ordered Hf₀.₇₅Ti₀.₂₅ [P4/mmm, no. 123] was studied in RPBE, where its calculated E_g equals 0.00 eV. ordered SrTe₀.₂₅Se₀.₇₅ [Pm3̄m, no. 221] was studied in DFT-HSE06, where its calculated E_g equals 2.92 eV. Within SCAN, A15 AuNb₃ is found to have a calculated E_g of 0.00 eV. In the lab, it shows a band gap of 0 eV (a metal, no gap). Ge₂N₂O [Cmc2₁, no. 36] was studied in PBEsol0, where its calculated E_g equals 4.66 eV. NiCo₂Fe [P3m1, no. 156] was studied in WC, where its calculated E_g equals 0.00 eV. Within revPBE, PtNiRu₂GeSi₃ [Pm, no. 6] (1/1 superlattice) is found to have a calculated E_g of 0.00 eV. ordered Ga₀.₅Al₀.₂₅In₀.₂₅As₀.₅Sb₀.₅ [Pm, no. 6] (1/1 superlattice) was studied in DFT-PBEsol (remark: doubtful: the gap is so narrow that the bands may be crossed or inverted), where its calculated E_g equals 0.07 eV. Within DFT-HSE06, ordered In₀.₅Ga₀.₅Sb₀.₂₅As₀.₇₅ [R3m, no. 160] is found to have a calculated E_g of 0.00 eV. Within DFT-HSE06, ordered Ga₀.₅Al₀.₅As₀.₅P₀.₅ [Pm, no. 6] (3/3 superlattice) is found to have a calculated E_g of 2.02 eV. Within MS2, PbCdCs₂Br₆ [P4/mmm, no. 123] (2/2 superlattice) is found to have a calculated E_g of 0.49 eV. Within HSE06@PBE, 1T-HfS₂ [P3̄m1, no. 164] is found to have a calculated E_g of 1.73 eV. In experiments on HfS2 (P-3m1), the band gap is 1.96 eV (1T octahedral layered). A sheet of Tl2O (two layers, turned 180°, Tl over Tl) was studied in PBE+D3(BJ), where its calculated E_g equals 0.48 eV. Within vdW-DF-cx, Mg₃Sb₂As₂P₂ [P4̄2m, no. 111] (2/2 superlattice) is found to have a calculated E_g of 0.00 eV. CuPt-ordered Ga₀.₅Al₀.₅As was studied in GW (G₀W₀@PBE), where its calculated E_g equals 1.41 eV. A free-standing 2D crystal of Sb₂SeTe₂ was studied in DFT (LDA), where its calculated E_g equals 0.86 eV. Within HSE03, a free-standing 2D crystal of SbNbC₂ (bilayer, 180° twist, Sb on top of Nb) is found to have a calculated E_g of 0.00 eV. Within HSE06@PBE, ordered Mo₀.₅W₀.₅STe [P3m1, no. 156] (1/1 superlattice) is found to have a calculated E_g of 0.78 eV. ordered W₀.₅Mo₀.₅S₂ [P6̄m2, no. 187] was studied in GW (G₀W₀@PBE), where its calculated E_g equals 1.43 eV. Experimentally, W0.5Mo0.5S2 (alloy, P63/mmc) has a band gap of 1.4 eV (photoluminescence at ambient conditions). Within GW (G₀W₀@LDA), 3C-GaP is found to have a calculated E_g of 2.26 eV. In experiments on it, the band gap is 2.26 eV (cubic, 300 K). WHfS₂Se₂ [P3m1, no. 156] (1/1 superlattice) was studied in DFT-PBEsol, where its calculated E_g equals 0.00 eV. Within DFT-r2SCAN, a free-standing 2D crystal of ordered InTe₀.₅Se₀.₅ (bilayer, 180° twist, Se on top of Te) is found to have a calculated E_g of 1.23 eV. ordered CoCuAl₀.₅Ga₀.₅As [P2₁, no. 4] (2/2 superlattice) was studied in DFT-PBEsol, where its calculated E_g equals 0.00 eV. A free-standing 2D crystal of CdCl₂ (bilayer, parallel stacking, Cl over Cl) was studied in LDA (VWN), where its calculated E_g equals 3.51 eV. Within DFT-HSE06, ordered Ba₀.₅Sr₀.₅O₂ [Amm2, no. 38] (1/1 superlattice) is found to have a calculated E_g of 4.09 eV.